DFT results

Q: What does r2SCAN+rVV10 give for CuScBrI₃ (P1, No. 1)?
A: The mean atomic volume is 36.3 Å^3/atom.

As measured, unstrained Ga2S3 (Cc) has a volume of 21.34 Å³/atom (294 K, diffraction).
Task: estimate the DFT (PBEsol) result for monoclinic Ga2S3 (Cc) (+2.4% biaxial strain in the (001) plane).
Answer: mean atomic volume 22.4 Å^3/atom

Task: estimate the PET-MAD-S 1.6 (machine-learned potential) result for KHgH₃ (Pm3̄m, No. 221).
Answer: mean atomic volume 13.3 Å^3/atom

Q: What does r2SCAN+rVV10 give for NbMoTe4 (R3m) (at 1.5 GPa)?
A: The mean atomic volume is 25.3 Å^3/atom.

Q: What does PET-MAD-S 1.6 (machine-learned potential) give for La₄SbTe₃ (Cmmm, No. 65)?
A: The mean atomic volume is 34.2 Å^3/atom.

Task: estimate the DFT (PBEsol) result for ordered Ta₀.₅Nb₀.₅N (P3̄m1, No. 164).
Answer: mean atomic volume 10.6 Å^3/atom

Task: estimate the DFT (PBEsol) result for FeCoNi₁₄ (Amm2, No. 38).
Answer: mean atomic volume 10.4 Å^3/atom

Task: estimate the MACE-MPA-0+D3(BJ) (machine-learned potential) result for PbRuO₃ (P2₁/m, No. 11) (remark: doubtful: it relaxed to a cell whose proportions differ from the given one's by over 8%).
Answer: mean atomic volume 13.4 Å^3/atom